DFT results

1. SSn, two-dimensional structure: DFT-LDA harmonic mean of the directional hole effective masses 0.154 mₑ, average in-plane Young's modulus Y2D 33.94 N/m
2. Ge3Si3N8 (space group R3), -3% biaxial strain in the (0001) plane: MACE-MPA-0+D3(BJ) (machine-learned potential) cell volume per atom 10.1 A^3/atom
3. Ge9Sn (space group R3m), -3.6% uniaxial strain along [1-100], other dimensions held: DFT (PBEsol) mean nearest-neighbor separation 2.443 Å, shortest Ge–neighbor distance in the first coordination shell 2.429 Å, maximum first-shell bond length around germanium 2.621 Å
4. Al3InPd2 (space group Fmm2), +2% biaxial strain in the (100) plane: WC average DOS within approximately ±0.2 eV of the Fermi level 0.404 states/eV per atom
5. Cu9EuMg2 (space group P6_3/mmc): MACE-MPA-0 (machine-learned potential) E_f -0.13 eV per atom
6. GeSb4SnTe8 (space group Cm), -1% uniaxial strain along [001]: DFT (PBE) cell volume per atom 34.3 A^3/atom
7. Cd2MgS4Zn (space group P3m1), +0.8% uniaxial strain along [11-20]: HSE06@PBE theoretical minimum vertical band gap 2.399 eV
8. CCr2MoN2 (space group Amm2), at 4 GPa: DFT (PBE) cell volume per atom 8.8 A^3/atom
9. BaSrHfNbO6 (space group P4/nmm): AM05 average DOS within approximately ±0.4 eV of the Fermi level 0.226 states/eV per atom
10. IrPdSi2 (space group Pmm2): DFT (PBE) cell volume per atom 14.1 A^3/atom
11. BiCo2P (space group P-6m2): PET-OMat-S (machine-learned potential) incompressibility 106 GPa
12. anatase O2Ti: PET-OMAD-S (machine-learned potential) Hill-averaged shear modulus GH 54.10 GPa, E_Hill 148.3 GPa, elastic stiffness c11 359.6 GPa, elastic stiffness c12 143.7 GPa, elastic stiffness c13 148.4 GPa, elastic stiffness c33 197.3 GPa; vs experimental value: O2Ti (rutile, P42/mnm): shear modulus 113.1 GPa; O2Ti (tetragonal): Young's modulus 280 GPa
13. GeIn2O7Si (space group Cm), -3% uniaxial strain along [100]: DFT (PBEsol) maximum first-shell bond length around indium 2.282 Å, average Poisson strain 1.032 %
14. F3In (space group P-3m1), at 12 GPa: HSE06@PBE theoretical electronic band gap 6.02 eV; vs experimental value: F3In (R-3c) at ambient pressure: band gap 8.2 eV
15. Ga4P3As (space group Amm2): GFN1-xTB (tight binding) cell volume per atom 22.8 A^3/atom
16. F6KNaZn2 (space group Fm-3m), at 12 GPa: DFT (PBE) cell volume per atom 12.1 A^3/atom
17. LiRh3 (space group Imm2), +1.6% biaxial strain in the (100) plane: DFT (PBE) maximum first-shell bond length around rhodium 2.764 Å, perpendicular strain ε⊥ along the (100) normal -0.869 %
18. BiSbSe2Te (space group R3m), +1.2% biaxial strain in the (0001) plane: PBE+D3(BJ) (remark: without LO-TO splitting) highest optical phonon frequency at Γ 176 cm^-1; vs experimental value: unstrained BiSbSe2Te (R3m): highest zone-centre phonon 186.6 cm⁻¹ (5 K, polarised Raman scattering)
19. O5SnW (space group Pmn2_1), -3% biaxial strain in the (010) plane: PET-OMat-S (machine-learned potential) cell volume per atom 13.9 A^3/atom
20. O6Si2Zr (space group C222), at 12 GPa: DFT (PBE) (remark: doubtful) harmonic mean of the directional hole effective masses 1.643 mₑ
21. Ga4SSe2Te (space group Cm), -1.2% biaxial strain in the (001) plane: rev-vdW-DF2 maximum first-shell bond length around selenium 2.467 Å, perpendicular strain ε⊥ along the (001) normal 0.872 %
22. CdPbSTe (space group R3m): HSE06 hybrid DFT theoretical minimum vertical band gap 1.451 eV
23. zinc-blende ZnS (space group F-43m), -1% uniaxial strain along [111]: Stillinger-Weber (force field) cell volume per atom 19.7 A^3/atom; vs experimental value: unstrained ZnS (F-43m): volume 19.78 Å³/atom (diffraction)
24. AgAuCu2Sn4 (space group P3m1): SCAN average DOS within approximately ±0.2 eV of the Fermi level 0.334 states/eV per atom
25. cubic perovskite HfO3Pb: DFT (PBE) νH 0.270, speed of sound (longitudinal, polycrystalline) 5.348 km/s, aggregate shear-wave velocity VS 3.000 km/s, Debye temperature from elastic constants 411.1 K
26. AlAsGa2P4 (space group P-4m2): DFT-LDA total DOS at the Fermi energy 0.194 states/eV per atom
27. Mg2O7P2 (space group C2/m), on the lattice of Mg2As2O7: DFT (PBEsol) electron effective mass 0.44 mₑ
28. HfSnSSe3 (space group P3m1), at 1.5 GPa: PBE+D3(BJ) cell volume per atom 23.2 A^3/atom
29. Ga5Al3N8 (space group Cm), -1.5% uniaxial strain along [001]: DFT (PBEsol) harmonic mean of the directional hole effective masses 0.688 mₑ, E_strain 2.352 meV atom⁻¹, uniaxial stress σ (positive in tension) -4.447 GPa
30. AgIn (space group C2/m), -1.5% biaxial strain in the (001) plane: DFT-LDA (remark: without LO-TO splitting) highest optical phonon frequency at Γ 170 cm^-1
31. MoReS2Te2 (space group Imm2), +1% biaxial strain in the (001) plane: DFT (PBEsol) a-axis length 7.021 Å, b lattice parameter 7.304 Å, cell length c 10.05 Å, theoretical density 7.751 g/cc, mean nearest-neighbor separation 2.485 Å, shortest Mo–neighbor distance in the first coordination shell 2.341 Å
32. zinc-blende CSi, +3% biaxial strain in the (110) plane, other dimensions held: GFN1-xTB (tight binding) E_strain 30.45 meV atom⁻¹, ⟨σ∥⟩ (tension positive) 13.54 GPa